compound & symmetry & case & theory & remark & maximum zone-center phonon frequency (no LO-TO splitting) [cm⁻¹] & experiment \\
\hline
WC-type molybdenum phosphide & - & (11-20) biaxial strain, ε = +1.5% & r2SCAN & without LO-TO splitting & 398 & unstrained MoP (P-6m2): highest zone-centre phonon = 409 cm⁻¹ (single crystal, Raman at room temperature) \\
In2Al4P3As3 & P3m1, no. 156 & (0001) biaxial strain, ε = -2% & HSE06 & without LO-TO splitting & 471 & - \\
WFeCoSi & F-43m, no. 216 & fixed NbFeCoSi cell & HSE06 & without LO-TO splitting & 279 & - \\
SnPbAuBr7 & P1, no. 1 & - & PET-MAD-S 1.6 (machine-learned potential) & without LO-TO splitting & 228 & - \\
IrNi7 & Fm-3m & - & r2SCAN & without LO-TO splitting & 295 & - \\
lead(II) oxide & I4/m, no. 87 & - & r2SCAN+rVV10 & without LO-TO splitting & 531 & - \\
MgTiF6 & R-3 & - & PBEsol & without LO-TO splitting & 664 & - \\
Cu4Sn2Se3STe2 & P1, no. 1 & - & r2SCAN & without LO-TO splitting & 309 & - \\